formula; space group; case; expt.; functional; result
Au2 Sc1; P6/mmm; -; Au2 Sc1 (I4/mmm): formation enthalpy = -250.2 kJ/mol (high-temperature direct synthesis calorimetry); a learned potential, on a structure that the potential relaxed and DFT didn't; "volume after relaxation with a machine-learning interatomic potential instead of DFT 18.41 Å³ per atom; energy of formation ΔE_f from a machine-learned interatomic potential at the geometry optimized with that potential rather than DFT -0.602 eV atom⁻¹; MLIP energy above competing phases (MLIP-relaxed structure, no DFT relaxation) 233 meV atom⁻¹"
EuH2B2O3; P31m; -; -; HSE06; bandgap calculated with the HSE06 hybrid functional 3.79 eV
BaCu2Ge2; C2/m; -; -; r2SCAN; cell volume per atom 21.7 Å³ per atom
L10 PdHg; -; (101) surface plane; -; PET-MAD; "transition-state energy for H2 dissociation (MLIP energies and geometries) 0.24 eV; H2 dissociation final-state energy E_FS (adjacent fragments, ML potential energies and geometries) -0.24 eV"
Co4 Ge1 Mn2 W1; P4/mmm; double counting: fixed, kelvin: 600; -; PBEsol+DMFT at 600 K with a fixed double counting; magnetic-ion contribution to the states at the poorer edge of the DMFT gap (0 if there is no gap or a wide band sets it) 0.0 %
Al1 Eu1 F1 O2; P4/mmm; -; -; r2SCAN+U, with Eu²⁺ and U = 5 eV; "bottom of the unoccupied 4f states (r2SCAN+U) 11.5 eV; position of the highest occupied 4f level (r2SCAN+U) 1.2 eV"
O5 Te1 Tl4; I4/m; -; -; HSE06; calculated band gap 1.79 eV
V3AuN; Pm-3m; -; -; r2SCAN; magnetic moment 0.00 μB per atom